Simulation summary

Task: estimate the r2SCAN result for Ba2SrGa2 (Immm).
Answer: formation energy per atom -0.35 eV atom⁻¹

Task: estimate the r2SCAN result for Ba2RhNbO6 (P63/mmc).
Answer: formation energy per atom -2.69 eV atom⁻¹

Q: What does r2SCAN give for Sr2AgZn (P4/mmm)?
A: The formation energy per atom is -0.19 eV atom⁻¹.

Task: estimate the r2SCAN result for EuOsGeSi (P21/m).
Answer: formation energy per atom -0.66 eV atom⁻¹

Task: estimate the r2SCAN result for BaNiGe2 (R-3m).
Answer: formation energy per atom -0.51 eV atom⁻¹

Task: estimate the r2SCAN result for NpTa2N4 (Cmcm).
Answer: formation energy per atom -1.47 eV atom⁻¹

Q: What does r2SCAN+rVV10 give for BeSe (P-3m1)?
A: The formation energy per atom is -0.83 eV atom⁻¹.

Task: estimate the r2SCAN result for La2In3Sn3 (Pmmm).
Answer: formation energy per atom -0.60 eV atom⁻¹

Q: What does r2SCAN+U give for BiCrSbO6 (P42nm)?
A: The formation energy per atom is -1.65 eV atom⁻¹.

Q: What does r2SCAN give for YSc2 (Cm)?
A: The formation energy per atom is 0.05 eV atom⁻¹.

Task: estimate the r2SCAN result for Ca2MgIn (Cmcm).
Answer: formation energy per atom -0.38 eV atom⁻¹

Task: estimate the r2SCAN result for CaAg3O(PO4)3 (P21/m).
Answer: formation energy per atom -1.63 eV atom⁻¹

Task: estimate the r2SCAN result for Ca2Pd2Au (C2/c).
Answer: formation energy per atom -0.76 eV atom⁻¹

Q: What does r2SCAN give for phosphorus oxynitride (P1)?
A: The formation energy per atom is -1.27 eV atom⁻¹.
In experiments on PON (alloy, I-42d), the formation enthalpy is -371.7 kJ/mol (298 K, high-temperature solution calorimetry in sodium molybdate melt).

Q: What does r2SCAN give for Ti2TaPt (P42/mmc)?
A: The formation energy per atom is -0.65 eV atom⁻¹.

Q: What does r2SCAN give for CaAu4Ga2 (I4/mmm)?
A: The formation energy per atom is -0.43 eV atom⁻¹.